Simulation summary

r2SCAN run on Mg2SiO4 (magnesium orthosilicate) (Cmc21), under 20 GPa pressure finished: volume per atom = 8.0 Å3/atom; vs lab value: Mg2SiO4 (Pnma) at ambient pressure: volume = 10.34 Å³/atom (diffraction)
HSE06 run on MgV2O6 (magnesium metavanadate) (Amm2) finished: computed minimum vertical band gap = 3.771 eV
LDA run on CoHfZn (Cmcm) finished: volume per atom = 14.1 Å3/atom
HSE06 run on AgInSe4Zn2 (I-42m), -3% isotropic strain within the (001) plane finished: out-of-plane strain normal to (001) = 3.715 %
PET-OMAD-S (machine-learned potential) run on As2YZr (R-3m), lattice fixed to that of YZrP2 (remark: without LO-TO splitting) finished: highest optical phonon frequency at Γ = 273 cm^-1
MACE-MPA-0 (machine-learned potential) run on Ba2CdO3 (Immm) finished: volume per atom = 19.0 Å3/atom
Stillinger-Weber (force field) run on CdHgZnSe3 (Cc) finished: volume per atom = 26.1 Å3/atom
PET-OMat-S (machine-learned potential) run on C3Hf2W (P-3m1) finished: heat of formation = -0.67 eV atom⁻¹
N12 run on Al5As5InP (Pmm2) finished: volume per atom = 22.7 Å3/atom
OFR2 run on TiNb2TaC4 (Pmm2) finished: volume per atom = 10.9 Å3/atom
PET-OMAD-S (machine-learned potential) run on Hf4InRh (P4/mmm), +1.2% isotropic strain within the (001) plane finished: lowest zone-centre optic mode frequency (negative when imaginary) = 57.27 cm^-1
HISS run on CuPdAg4 (C2/m) finished: DOS within ~0.2 eV of EF = 0.246 states/eV per atom
r2SCAN run on Ag2S3Si (Cc) finished: heat of formation = -0.48 eV atom⁻¹
r2SCAN run on Mg2SSe4Zn3 (R3m), -0.8% isotropic strain within the (10-10) plane finished: strain energy = 0.974 meV atom⁻¹, mean in-plane stress (negative in compression) = -0.839 GPa
PBEsol run on CMoNTi3 (Imm2) finished: bulk modulus K = 198 GPa
PBEsol run on CoMnNi4 (Pmm2), under 10 GPa pressure finished: magnetic moment = 0.80 Bohr magnetons per atom
mTASK run on CrCu2S4 (P-42m), -2% isotropic strain within the (001) plane finished: computed Eg = 0.51 eV
PBEsol run on CdCsP (P-6m2) finished: bulk modulus K = 32 GPa
PET-MAD-S 1.6 (machine-learned potential) run on F8MgSrZn2 (Cmmm) finished: volume per atom = 13.0 Å3/atom
r2SCAN run on AlCuNi4P (P4/mmm), lattice fixed to that of PdNi4AlP finished: electron-phonon resistivity at 300 K = 9.4 μΩ·cm
SCC-DFTB (tight binding) run on C (carbon) (Fd-3m), +1.2% uniaxial strain parallel to [111] finished: strain energy = 3.341 meV atom⁻¹, applied uniaxial stress (σ > 0 for tension) = 15.63 GPa
PBEsol run on BiLaNa2S4 (P2/m), +1.5% axial strain along [100] at fixed cross-section finished: strain energy = 0.947 meV atom⁻¹, applied uniaxial stress (σ > 0 for tension) = 0.822 GPa
r2SCAN run on C3Ge2Si5 (Imm2) (remark: doubtful: it relaxed to a cell whose proportions differ from the given one's by over 8%) finished: volume per atom = 13.8 Å3/atom
LDA run on Ca2N2Pd (I4/mmm) finished: volume per atom = 14.9 Å3/atom
r2SCAN run on AgPd3Ta6 (Amm2), lattice fixed to that of Ta6AgAu3 finished: DOS within ~0.2 eV of EF = 0.638 states/eV per atom
PET-OMAD-S (machine-learned potential) run on BeCu2GeS3Se (Cm) finished: volume per atom = 17.5 Å3/atom
HSE06 run on Cd2HgTe4Zn (Amm2) finished: effective mass of electrons = 0.08 mₑ
HSE06 run on Ca2GeP4Sn (I-4) finished: computed minimum vertical band gap = 2.312 eV, directionally averaged hole effective mass (harmonic mean) = 0.406 mₑ
PBEsol run on ZrWSi (Pnma) finished: Debye temperature from elastic constants = 433.6 K
PBEsol run on PtAuAg2 (P-6m2) finished: bulk modulus K = 171 GPa
OFR2 run on AlAuO2 (Pna21) finished: directionally averaged hole effective mass (harmonic mean) = 0.850 mₑ
HSE06 run on MoO6W (R3m), under 4 GPa pressure (remark: doubtful: two programs disagree under PBEsol) finished: computed minimum vertical band gap = 3.368 eV